Calculated properties

As measured, AuBr (I41/amd) has a volume of 27.85 Å³/atom (diffraction). With DFT-r2SCAN, we obtain for AuBr (gold(I) bromide) [P4/nmm, No. 129] an atomic volume of 27 Å³/atom.

Calculations on Gd2W2O9 [P21/c, No. 14] with Boltzmann equation in r2SCAN yield an off-diagonal share of the lattice thermal conductivity at room temperature from r2SCAN Boltzmann transport of 21.27 % and a mean relative phonon linewidth at room temperature (r2SCAN) of 2.5 %.

With DFT-r2SCAN, we obtain for the (0001) surface plane of ThMg2Bi2 [P-3m1, No. 164] an electron work function of 3.3 eV.

With DFT-r2SCAN, we obtain for MgNb2Ru4Sn [R-3m, No. 166] an atomic volume of 16 Å³/atom.

With DFT-r2SCAN, we obtain for Li2La3Ga2Ge3O5 [R-3m, No. 166] an atomic volume of 17 Å³/atom.

With r2SCAN for the defects, against the other code's G0W0 band edges, we obtain for cubic Y2O3 [Ia-3] a p-type doping limit above the G0W0 VBM of 1.21 eV and an n-type dopability limit EC − EF (EC from one-shot GW) of 0.00 eV.

With DFT-r2SCAN, we obtain for Mg4CdZnSbAs3 [P3m1, No. 156] a magnetization M of 0.0 Bohr magnetons per atom.

Calculations on K4Zn7Sn6Sb10 [R3c, No. 161] (temperature: 300) with DFT-r2SCAN yield a max. principal κL (300 K, BTE, r2SCAN) of 0.47 W/mK, an isotope-pure κph at room temperature, averaged over directions (BTE, r2SCAN) of 0.47 W/mK, a 4-phonon to total scattering rate ratio for heat-carrying modes (phonon BTE, r2SCAN, 300 K) of 21.0 %, a mean free path above which phonons carry half of the heat at room temperature (Boltzmann transport, r²SCAN) of 26.8 nm, a phononic thermal conductivity κph parallel to the crystallographic a axis at room temperature from the BTE at the r2SCAN level of 0.47 W/mK and a κL along b at room temperature (r2SCAN, phonon BTE) of 0.47 W/mK.

Calculations on CaTaN2 [R-3m, No. 166] with DFT-r2SCAN yield a logarithmic average phonon frequency ω_log in r2SCAN of 18.0 meV, a λL (clean limit, r2SCAN) of 55 nm, a r2SCAN superconducting coherence length in the clean limit of 22 nm, a spread of SC gap Δ(k) over the FS, r2SCAN of 26 % and an electron–phonon coupling constant times mean square phonon energy in r2SCAN of 1296 meV².

Calculations on GeV3O9 [Cc, No. 9] with r2SCAN+U yield a G of 32 GPa and an E-modulus of 80 GPa.

With r2SCAN+U, we obtain for the (10-1) surface plane of CrHfSbO6 [P21/c, No. 14] a surface formation energy of 1.6 J m⁻².

Calculations on AgNiCoO4 [P21, No. 4] with HSEsol yield a magnetization M of 0.0 Bohr magnetons per atom.

Calculations on Be2SiO4 (beryllium silicate) [I-4, No. 82] (temperature: 300) with Boltzmann equation in r2SCAN yield a r2SCAN BTE lattice thermal conductivity at room temperature, averaged over x, y and z of 83.19 W/mK, a r2SCAN BTE phonon thermal conductivity κph in the direction of poorest heat conduction at room temperature of 78.00 W/mK, a highest-to-lowest directional ratio of lattice thermal conductivity κl at room temperature obtained by solving the BTE with r2SCAN force constants of 1.10, a mean fractional phonon linewidth at room temperature from r²SCAN Boltzmann transport calculations of 0.33 % and an off-diagonal share of the lattice thermal conductivity at room temperature from r2SCAN Boltzmann transport of 0.13 %.

Calculations on Mg2Zr5O12 [P-1] with DFT-r2SCAN yield a calculated lowest direct bandgap of 4.57 eV.

Calculations on Sc2B3O [R-3m, No. 166] with DFT-r2SCAN yield a magnetization M of 0.0 Bohr magnetons per atom.

With r2SCAN+rVV10, we obtain for InSb4Te7 [P-3m1, No. 164] a magnetization M of 0.0 Bohr magnetons per atom.

Calculations on InBP2 [I-42d, No. 122] with r2SCAN+rVV10 yield a ΔEf of -0.2 eV/atom.

Calculations on Na2S3 (sodium trisulfide) [Cmc21, No. 36] with r2SCAN+rVV10 yield a ρ of 2.27 g/cm³, an energy above the lowest-energy combination of other phases of 23 meV atom⁻¹ and an E_coh of 3.11 eV/atom.

Calculations on Sr4Mn3O10 [Cmce, No. 64] (temperature: 300) with Boltzmann equation in the hybrid HSE06 yield an average phonon broadening relative to mode frequency at room temperature from the BTE with the HSE06 hybrid functional of 3.82 % and an off-diagonal share of the lattice thermal conductivity at room temperature in an HSE06 BTE calculation of 31.34 %.

Calculations on the (010) surface plane of Li2BeSiO4 (lithium beryllium silicate) [P21/c, No. 14] with DFT-r2SCAN yield an ionization energy of 6.6 eV.

With DFT-r2SCAN, we obtain for Ti3SbB3O13 [R3, No. 146] an atomic volume of 10 Å³/atom.

Calculations on SrZn2(AsO4)2 [P21/c, No. 14] with Boltzmann equation in r2SCAN yield an off-diagonal share of the lattice thermal conductivity at room temperature from r2SCAN Boltzmann transport of 30.30 % and a mean relative phonon linewidth at room temperature (r2SCAN) of 3.6 %.

With r2SCANh, we obtain for CaMgTaN3 [Cc, No. 9] a calculated lowest direct bandgap of 4.26 eV, a ρ of 5.42 g/cm³ and an energy above the lowest-energy combination of other phases of 37 meV atom⁻¹.

With Boltzmann equation in r2SCAN, we obtain for NiAs-type MgSe [P63/mmc] (temperature: 300) a mean phonon thermal conductivity at room temperature calculated with the r2SCAN functional of 4.9 W/mK, a r2SCAN BTE phonon thermal conductivity κph in the direction of poorest heat conduction at room temperature of 4.29 W/mK, a highest-to-lowest directional ratio of lattice thermal conductivity κl at room temperature obtained by solving the BTE with r2SCAN force constants of 1.43, a mean fractional phonon linewidth at room temperature from r²SCAN Boltzmann transport calculations of 2.84 % and an off-diagonal share of the lattice thermal conductivity at room temperature from r2SCAN Boltzmann transport of 3.42 %.